{"formula": "zinc-blende GaN", "sg": "F-43m, no. 216", "case": "temperature: 300", "experiment": "GaN (phase not stated): thermal conductivity 2.3 W/(cm K) (single crystal, approximate value, dislocation density below mid 10^6)", "xc": "Boltzmann equation in r2SCAN", "directionally averaged lattice contribution to the thermal conductivity at room temperature (DFT, r2SCAN) [W m⁻¹ K⁻¹]": 224.1, "minimum principal component of κph(300 K) from the BTE at the r²SCAN level [W m⁻¹ K⁻¹]": 224.07, "max-to-min anisotropy ratio of the phonon thermal conductivity at room temperature from r²SCAN BTE calculations": 1.00, "mean fractional phonon linewidth at room temperature from r²SCAN Boltzmann transport calculations [%]": 0.16, "coherence fraction κC/(κP + κC) at room temperature from r2SCAN BTE calculations [%]": 0.55}
{"formula": "tetragonal AgCu2VSe4", "sg": "P-42m, no. 111", "case": "temperature: 300", "xc": "Boltzmann equation in r2SCAN", "directionally averaged lattice contribution to the thermal conductivity at room temperature (DFT, r2SCAN) [W m⁻¹ K⁻¹]": 3.6, "minimum principal component of κph(300 K) from the BTE at the r²SCAN level [W m⁻¹ K⁻¹]": 2.62, "max-to-min anisotropy ratio of the phonon thermal conductivity at room temperature from r²SCAN BTE calculations": 1.54, "mean fractional phonon linewidth at room temperature from r²SCAN Boltzmann transport calculations [%]": 2.20, "coherence fraction κC/(κP + κC) at room temperature from r2SCAN BTE calculations [%]": 1.55}
{"formula": "rhombohedral ordered CaSe0.5S0.5", "sg": "R-3m, no. 166", "case": "temperature: 300", "xc": "Boltzmann equation in r2SCAN", "directionally averaged lattice contribution to the thermal conductivity at room temperature (DFT, r2SCAN) [W m⁻¹ K⁻¹]": 9.8, "minimum principal component of κph(300 K) from the BTE at the r²SCAN level [W m⁻¹ K⁻¹]": 9.56, "max-to-min anisotropy ratio of the phonon thermal conductivity at room temperature from r²SCAN BTE calculations": 1.04, "mean fractional phonon linewidth at room temperature from r²SCAN Boltzmann transport calculations [%]": 0.84, "coherence fraction κC/(κP + κC) at room temperature from r2SCAN BTE calculations [%]": 1.04}
{"formula": "monoclinic MgAu2O4", "sg": "C2/c, no. 15", "case": "temperature: 300", "xc": "Boltzmann equation in r2SCAN", "directionally averaged lattice contribution to the thermal conductivity at room temperature (DFT, r2SCAN) [W m⁻¹ K⁻¹]": 5.72, "minimum principal component of κph(300 K) from the BTE at the r²SCAN level [W m⁻¹ K⁻¹]": 4.85, "max-to-min anisotropy ratio of the phonon thermal conductivity at room temperature from r²SCAN BTE calculations": 1.50, "mean fractional phonon linewidth ⟨Γ/ω⟩ at room temperature from r²SCAN [%]": 2.4, "coherence fraction κC/(κP + κC) at room temperature from r2SCAN BTE calculations [%]": 5.23}
{"formula": "triclinic K4MgP14", "sg": "P1, no. 1", "case": "temperature: 300", "xc": "Boltzmann equation in r2SCAN", "directionally averaged lattice contribution to the thermal conductivity at room temperature (DFT, r2SCAN) [W m⁻¹ K⁻¹]": 0.31, "minimum principal component of κph(300 K) from the BTE at the r²SCAN level [W m⁻¹ K⁻¹]": 0.27, "max-to-min anisotropy ratio of the phonon thermal conductivity at room temperature from r²SCAN BTE calculations": 1.42, "mean fractional phonon linewidth at room temperature from r²SCAN Boltzmann transport calculations [%]": 6.44, "coherence fraction κC/(κP + κC) at room temperature from r2SCAN BTE calculations [%]": 49.96}
{"formula": "LT-LiCoO2", "case": "temperature: 300", "experiment": "LiCoO2 (R-3m): thermal conductivity 4 W/(m K) (polycrystal, 280 K, steady-state)", "xc": "Boltzmann equation in r2SCAN", "directionally averaged lattice contribution to the thermal conductivity at room temperature (DFT, r2SCAN) [W m⁻¹ K⁻¹]": 17.6, "minimum principal component of κph(300 K) from the BTE at the r²SCAN level [W m⁻¹ K⁻¹]": 17.59, "max-to-min anisotropy ratio of the phonon thermal conductivity at room temperature from r²SCAN BTE calculations": 1.00, "mean fractional phonon linewidth at room temperature from r²SCAN Boltzmann transport calculations [%]": 1.30, "coherence fraction κC/(κP + κC) at room temperature from r2SCAN BTE calculations [%]": 3.00}
{"formula": "orthorhombic BeGeN2", "sg": "Pna21, no. 33", "case": "temperature: 300", "xc": "Boltzmann equation in r2SCAN", "directionally averaged lattice contribution to the thermal conductivity at room temperature (DFT, r2SCAN) [W m⁻¹ K⁻¹]": 68.0, "minimum principal component of κph(300 K) from the BTE at the r²SCAN level [W m⁻¹ K⁻¹]": 66.14, "max-to-min anisotropy ratio of the phonon thermal conductivity at room temperature from r²SCAN BTE calculations": 1.04, "mean fractional phonon linewidth at room temperature from r²SCAN Boltzmann transport calculations [%]": 0.24, "coherence fraction κC/(κP + κC) at room temperature from r2SCAN BTE calculations [%]": 0.21}
{"formula": "Ag6Cd3Sb4Se9S3", "sg": "R3", "case": "temperature: 300", "xc": "Boltzmann equation in r2SCAN", "directionally averaged lattice contribution to the thermal conductivity at room temperature (DFT, r2SCAN) [W m⁻¹ K⁻¹]": 0.35, "minimum principal component of κph(300 K) from the BTE at the r²SCAN level [W m⁻¹ K⁻¹]": 0.34, "max-to-min anisotropy ratio of the phonon thermal conductivity at room temperature from r²SCAN BTE calculations": 1.06, "mean fractional phonon linewidth at room temperature from r²SCAN Boltzmann transport calculations [%]": 6.96, "coherence fraction κC/(κP + κC) at room temperature from r2SCAN BTE calculations [%]": 39.68}
{"formula": "trigonal Rh2WO6", "sg": "P-31m, no. 162", "case": "temperature: 300", "xc": "Boltzmann equation in r2SCAN", "directionally averaged lattice contribution to the thermal conductivity at room temperature (DFT, r2SCAN) [W m⁻¹ K⁻¹]": 31.0, "minimum principal component of κph(300 K) from the BTE at the r²SCAN level [W m⁻¹ K⁻¹]": 27.86, "max-to-min anisotropy ratio of the phonon thermal conductivity at room temperature from r²SCAN BTE calculations": 1.17, "mean fractional phonon linewidth at room temperature from r²SCAN Boltzmann transport calculations [%]": 0.80, "coherence fraction κC/(κP + κC) at room temperature from r2SCAN BTE calculations [%]": 1.00}
{"formula": "triclinic PbThMo10Re2Se4S12", "sg": "P-1, no. 2", "case": "temperature: 300", "xc": "Boltzmann equation in r2SCAN", "directionally averaged lattice contribution to the thermal conductivity at room temperature (DFT, r2SCAN) [W m⁻¹ K⁻¹]": 1.25, "minimum principal component of κph(300 K) from the BTE at the r²SCAN level [W m⁻¹ K⁻¹]": 0.92, "max-to-min anisotropy ratio of the phonon thermal conductivity at room temperature from r²SCAN BTE calculations": 1.75, "mean fractional phonon linewidth ⟨Γ/ω⟩ at room temperature from r²SCAN [%]": 1.3, "coherence fraction κC/(κP + κC) at room temperature from r2SCAN BTE calculations [%]": 10.88}
{"formula": "cubic PtS2", "sg": "Fd-3m, no. 227", "case": "temperature: 300", "experiment": "PtS2 (P-3m1): thermal conductivity 85.6 W/(m K) (film, 4 nm, in the basal plane, 295 K, optothermal Raman)", "xc": "Boltzmann equation in r2SCAN", "directionally averaged lattice contribution to the thermal conductivity at room temperature (DFT, r2SCAN) [W m⁻¹ K⁻¹]": 41.5, "minimum principal component of κph(300 K) from the BTE at the r²SCAN level [W m⁻¹ K⁻¹]": 41.52, "max-to-min anisotropy ratio of the phonon thermal conductivity at room temperature from r²SCAN BTE calculations": 1.00, "mean fractional phonon linewidth at room temperature from r²SCAN Boltzmann transport calculations [%]": 0.23, "coherence fraction κC/(κP + κC) at room temperature from r2SCAN BTE calculations [%]": 0.86}
{"formula": "monoclinic ordered Ga0.75Al1.25O3", "sg": "Cm, no. 8", "case": "temperature: 300", "xc": "Boltzmann equation in r2SCAN", "directionally averaged lattice contribution to the thermal conductivity at room temperature (DFT, r2SCAN) [W m⁻¹ K⁻¹]": 22.6, "minimum principal component of κph(300 K) from the BTE at the r²SCAN level [W m⁻¹ K⁻¹]": 15.29, "max-to-min anisotropy ratio of the phonon thermal conductivity at room temperature from r²SCAN BTE calculations": 2.20, "mean fractional phonon linewidth at room temperature from r²SCAN Boltzmann transport calculations [%]": 0.87, "coherence fraction κC/(κP + κC) at room temperature from r2SCAN BTE calculations [%]": 2.03}
{"formula": "cubic GaSCl", "sg": "P213, no. 198", "case": "temperature: 300", "xc": "Boltzmann equation in r2SCAN", "directionally averaged lattice contribution to the thermal conductivity at room temperature (DFT, r2SCAN) [W m⁻¹ K⁻¹]": 0.43, "minimum principal component of κph(300 K) from the BTE at the r²SCAN level [W m⁻¹ K⁻¹]": 0.43, "max-to-min anisotropy ratio of the phonon thermal conductivity at room temperature from r²SCAN BTE calculations": 1.00, "mean fractional phonon linewidth at room temperature from r²SCAN Boltzmann transport calculations [%]": 3.40, "coherence fraction κC/(κP + κC) at room temperature from r2SCAN BTE calculations [%]": 40.00}
{"formula": "orthorhombic CaDyLuTa2WN6", "sg": "C2221, no. 20", "case": "temperature: 300", "xc": "Boltzmann equation in r2SCAN", "directionally averaged lattice contribution to the thermal conductivity at room temperature (DFT, r2SCAN) [W m⁻¹ K⁻¹]": 25.8, "minimum principal component of κph(300 K) from the BTE at the r²SCAN level [W m⁻¹ K⁻¹]": 20.92, "max-to-min anisotropy ratio of the phonon thermal conductivity at room temperature from r²SCAN BTE calculations": 1.37, "mean fractional phonon linewidth at room temperature from r²SCAN Boltzmann transport calculations [%]": 0.38, "coherence fraction κC/(κP + κC) at room temperature from r2SCAN BTE calculations [%]": 0.74}
{"formula": "trigonal ZnNi2O3", "sg": "P-3m1, no. 164", "case": "temperature: 300", "xc": "Boltzmann equation in r2SCAN", "remark": "without scattering by spins", "directionally averaged lattice contribution to the thermal conductivity at room temperature (DFT, r2SCAN) [W m⁻¹ K⁻¹]": 13.4, "minimum principal component of κph(300 K) from the BTE at the r²SCAN level [W m⁻¹ K⁻¹]": 13.02, "max-to-min anisotropy ratio of the phonon thermal conductivity at room temperature from r²SCAN BTE calculations": 1.05}
{"formula": "triclinic KNaLiP7", "sg": "P-1, no. 2", "case": "temperature: 300", "xc": "Boltzmann equation in r2SCAN", "directionally averaged lattice contribution to the thermal conductivity at room temperature (DFT, r2SCAN) [W m⁻¹ K⁻¹]": 0.76, "minimum principal component of κph(300 K) from the BTE at the r²SCAN level [W m⁻¹ K⁻¹]": 0.61, "max-to-min anisotropy ratio of the phonon thermal conductivity at room temperature from r²SCAN BTE calculations": 1.49, "mean fractional phonon linewidth at room temperature from r²SCAN Boltzmann transport calculations [%]": 4.00, "coherence fraction κC/(κP + κC) at room temperature from r2SCAN BTE calculations [%]": 20.00}